According to r2SCAN, a (111)-oriented surface of AlCo2Ta (space group P4/mmm) has a surface energy of 2.42 J/m². According to r2SCAN, LiNiSn (space group P-62m) has a formation energy of -0.18 eV per atom. According to r2SCAN, Ge16HIn12Pt12 (space group P4/mmm) (no spin) has a volume of 18.8 Å³ per atom. At the LDA level, Ga2N7Zr7 (space group P4/nmm) shows a shear modulus of 116 GPa and a Young's modulus of 291 GPa. Measurements on STa2 (Pbcm) find a volume of 17.35 Å³/atom (diffraction). At the r2SCAN level, STa2 (space group Pbcm) shows a volume of 17.6 Å³ per atom. According to r2SCAN+rVV10, MoNb2O11W (space group P2_1/m) has a net magnetic moment of 0.00 μB per atom. At the HSE06 level, Ba4Nb2O9 (space group P6_3/m) shows a calculated band gap of 5.16 eV. At the HSE06 level, O3Rb2Sn2 (space group R-3m) shows a calculated band gap of 1.75 eV.